DFT results

[PBE+D3(BJ)] Li2SO in P6_3mc: mean atomic volume = 11.9 Å3/atom
[PBE] InGa2Al2Sb5 in Cm, Te at the Sb position (TeSb) (next to 1 Al and 3 In), 1 in 15: a-axis lattice constant = 7.792 Å, lattice parameter b = 4.483 Å, lattice parameter c = 18.35 Å, avg. dopant–NN distance (4 neighbors) = 2.880 Å, ΔV_atom/V_atom = 0.964 %
[PBE] wurtzite GaN in P63mc, (10-10) surface, 5.5 Å film: electron affinity = 3.77 eV; vs measured: electron affinity 4.06 eV ((10-10) face, scanning tunnelling spectroscopy in vacuum)
[PBE] Ti2GeSi3 in P2/c, (001) slab, 8.6 Å film (remark: doubtful: it includes the strain energy of another functional's geometry): surface formation energy = 1.72 J m-2
[r2SCAN] GaAlBAs3 in P3m1, (11-20) surface, 3.8 Å film: surface formation energy = 0.48 J m-2
[PBEsol+D3(BJ)] InAlSb2 in R3m, Sn at the Sb position (SnSb) (next to 3 Al and 1 In), 1 in 14: calculated widest DOS gap near the Fermi level EF = 0.406 eV, calculated energy gap between occupied and unoccupied states = 0.000 eV
[PBE] wurtzite SnC in P6_3mc, neutral antisite Sn on the C sublattice (SnC), 36-atom cell: calculated widest DOS gap near the Fermi level EF = 0.362 eV, calculated energy gap between occupied and unoccupied states = 0.362 eV
[PBE] NiAuSn2 in P-3m1, (10-10) surface, 10.8 Å film: avg. NN distance rNN = 2.632 Å, film thickness measured between the outermost atomic centers = 9.432 Å, shortest nearest-neighbor distance = 2.589 Å
[LDA] IrCu in P-6m2, (11-20) slab, 8.0 Å film: electronic density of states near the Fermi level (within about 0.2 eV) = 1.072 states/eV per atom
[PBEsol] GeSi4C in P3m1, (11-20) slab, 3.6 Å film: VBM depth below vacuum = 4.98 eV
[SevenNet-0 (machine-learned potential)] Mo3Re in Pm-3n: incompressibility = 312 GPa
[HSE06] otavite (CdCO3), B at the C position (BC), 25% B: calculated widest DOS gap near the Fermi level EF = 3.245 eV, calculated energy gap between occupied and unoccupied states = 0.000 eV, largest local spin magnetic moment μ_spin = 0.261 Bohr magnetons
[revPBE+D3(BJ)] Al2SeS, neutral S vacancy defect (VS) in a sheet, 36-atom cell (remark: doubtful): VBM depth below vacuum = 5.62 eV
[PBE+D3(BJ)] wurtzite GaP, (10-10) slab, 10.0 Å film (remark: doubtful: it includes the strain energy of another functional's geometry): surface formation energy = 0.94 J m-2; vs measured: GaP (F-43m): surface energy 1.5 J/m² (single crystal, (110) face, indentation bend fracture)
[HSE06] altaite (PbTe), (001) slab, 12.9 Å film: electron affinity = 3.35 eV; vs measured: PbTe (cubic, Fm-3m): electron affinity 4.6 eV (298 K)
[AM05] spinel ZnIn2O4 (remark: doubtful): directional harmonic mean hole mass ⟨1/mh*⟩⁻¹ = 1.657 m_e